formula	symmetry	system	theory	result	lab value
LaNd	R-3m, #166	+1.5% biaxial strain in the (0001) plane	DFT-PBEsol	average DOS within approximately ±0.2 eV of the Fermi level 8.090 states/eV per atom; mean magnitude of the group velocity on the Fermi surface 0.672 10⁵ m/s; spin polarization near the Fermi level 82.53 %; maximum local spin moment 3.520 μB	-
BaCrSTe	Pmm2	-	DFT-PBE	average DOS within approximately ±0.2 eV of the Fermi level 0.294 states/eV per atom; spin polarization near the Fermi level 99.83 %; maximum local spin moment 3.554 μB	-
In2Ga2AlP5	R3m	-2.4% biaxial strain in the (0001) plane	DFT-r2SCAN	strain perpendicular to the (0001) plane 1.240 %	-
RuTiCa₂O₆	P4/mmm, #123	-	PET-OMat-S (machine-learned potential)	C44 64.69 GPa; VRH Poisson's ratio 0.303; polycrystalline longitudinal sound velocity 7.815 km/s; polycrystalline shear wave velocity 4.156 km/s; elastic Debye temperature θD 606.9 K	-
SnHgCO	R3m, #160	-	WC	min. optical phonon freq. at Γ (imag. as negative) 39.68 cm⁻¹	-
ordered Zr₀.₅Ti₀.₅N	P4/mmm, #123	-	DFT-r2SCAN	C13 125.8 GPa; C33 573.6 GPa; C44 143.3 GPa; VRH Poisson's ratio 0.240; polycrystalline longitudinal sound velocity 8.867 km/s; polycrystalline shear wave velocity 5.187 km/s	-
InY₂N₃	Immm, #71	-	DFT-PBEsol	elastic Debye temperature θD 528.5 K	-
Bi₂Pt	P31m, #157	-	PET-MAD-S 1.6 (machine-learned potential)	volume per atom 27 Å³ per atom	Bi2Pt (Pa-3): volume 25.09 Å³/atom (diffraction)
Zr2Mo2C3Si	P63mc	-	DFT-r2SCAN	volume per atom 13 Å³ per atom	-
ordered W₀.₅Mo₀.₅	Pmm2, #25	-1.2% uniaxial strain along [010]	DFT-r2SCAN	average DOS within approximately ±0.2 eV of the Fermi level 0.485 states/eV per atom	-
NiPd₂RuGe₂	P-4m2, #115	+0.5% biaxial strain in the (001) plane	AM05	average DOS within approximately ±0.2 eV of the Fermi level 0.762 states/eV per atom	-
spinel Si₃N₄	-	-	PET-OMat-S (machine-learned potential)	structural energy difference relative to the I-43d form 56.33 meV atom⁻¹	-